Calculated properties

According to PBEsol, ordered Mg3As1.5P0.5 in R-3m has an energy of formation of -0.45 eV per atom.

At the PBE level, CdSnO3 in C2/m (remark: doubtful: it includes the strain energy of another functional's geometry) shows an energy of formation of -1.22 eV per atom.

At the SevenNet-l3i5 (machine-learned potential) level, Ta2YLuO8 in C2 shows an energy of formation of -3.26 eV per atom.

At the rSCAN level, ordered AlP0.2Sb0.8 in R3m (remark: doubtful: it includes the strain energy of another functional's geometry) shows an energy of formation of -0.31 eV per atom.

According to SevenNet-0 (machine-learned potential), SnZn2SiO6 in P21/c has an energy of formation of -1.76 eV per atom.

At the rev-vdW-DF2 level, RuBNP in P-6m2 shows an energy of formation of 0.33 eV per atom.

At the PBE level, Bi3Zr2Sr2Cl3 in Amm2 shows an energy of formation of -1.03 eV per atom.

At the PBE level, Y2Al3BN6 in P3m1 shows an energy of formation of -0.92 eV per atom.

According to PBEsol, SMoO6 in P4212 has an energy of formation of -1.18 eV per atom.

At the optB88-vdW level, LaVSe4 in P-6m2 (remark: doubtful: it includes the strain energy of another functional's geometry) shows an energy of formation of -0.81 eV per atom.

According to PBE, MgGeO3 ilmenite has an energy of formation of -2.13 eV per atom. Experimentally, MgGeO3 (phase not stated) has a formation enthalpy of -2.5046 eV/atom (298 K).

According to BLYP, SrAgSH in P4/nmm (remark: doubtful: it includes the strain energy of another functional's geometry) has an energy of formation of -0.90 eV per atom.

According to PET-OMAD-S (machine-learned potential), In5As2Sb3 in R3m has an energy of formation of -0.10 eV per atom.

At the PET-OMat-S (machine-learned potential) level, YBaSiH in P-6m2 shows an energy of formation of -0.45 eV per atom.

At the PBE level, VCa3CAs2 in P-6m2 shows an energy of formation of -0.30 eV per atom.

At the PBE level, BaO2 in Fm-3m shows an energy of formation of -1.11 eV per atom. Measurements on BaO2 (tetragonal, I4/mmm) find a formation enthalpy of -644 kJ/mol.

At the MACE-MPA-0 (machine-learned potential) level, TiSnBa2O6 in Fm-3m shows an energy of formation of -2.78 eV per atom.

According to r2SCAN, ordered Sc0.5Al0.5N in R-3m (remark: doubtful: it includes the strain energy of another functional's geometry) has an energy of formation of -1.76 eV per atom.

According to PBE+D3(BJ), ZnSnAs2 in R3m has an energy of formation of -0.09 eV per atom. In experiments on ZnSnAs2 (I-42d), the formation enthalpy is -58.6 kJ/mol.

At the RPBE level, Sn3N4 in I-43d (remark: doubtful: it includes the strain energy of another functional's geometry) shows an energy of formation of 0.52 eV per atom.

According to PBE, Cd4NiNd in Cmcm has an energy of formation of -0.21 eV per atom.

At the LDA level, Mn6ZnGeC2 in P4/mmm shows an energy of formation of -0.07 eV per atom.

According to PBEsol, Al3Ga2N4As in R3m (remark: doubtful: it includes the strain energy of another functional's geometry) has an energy of formation of -0.82 eV per atom.

At the MACE-MPA-0 (machine-learned potential) level, Sn3MgO4 in P4mm (remark: doubtful: it includes the strain energy of another functional's geometry) shows an energy of formation of -1.66 eV per atom.

According to SevenNet-l3i5 (machine-learned potential), Sr4Bi2O in I4/mmm has an energy of formation of -1.48 eV per atom.

At the rev-vdW-DF2 level, TiSiSe2 in Pmm2 shows an energy of formation of -0.47 eV per atom.

According to BLYP, FeGaAg2Te4 in I-4 (remark: doubtful: it includes the strain energy of another functional's geometry) has an energy of formation of 0.02 eV per atom.

At the PBEsol+D3 level, CuO in P42/mmc shows an energy of formation of -0.54 eV per atom. In the lab, CuO (monoclinic, C2/c) shows a formation enthalpy of -155.2 kJ/mol, or -0.8043 eV/atom (298 K).

According to PBE, ordered Sn0.5Si0.5O2 in Cmmm has an energy of formation of -1.86 eV per atom.

At the PET-MAD-S 1.6 (machine-learned potential) level, PdAu3 in Pmmn shows an energy of formation of -0.06 eV per atom. In the lab, PdAu3 (alloy, Fm-3m) shows a formation enthalpy of -0.082 eV/atom (298 K, direct reaction calorimetry).

According to LDA, Ti3NbSi8 in C222 has an energy of formation of -0.68 eV per atom.

At the optB88-vdW level, AlLiO2 in R3m shows an energy of formation of -3.00 eV per atom. As measured, AlLiO2 (P41212) has a formation enthalpy of -1190 kJ/mol, or -3.08 eV/atom (298 K, Kubaschewski's thermochemical tables).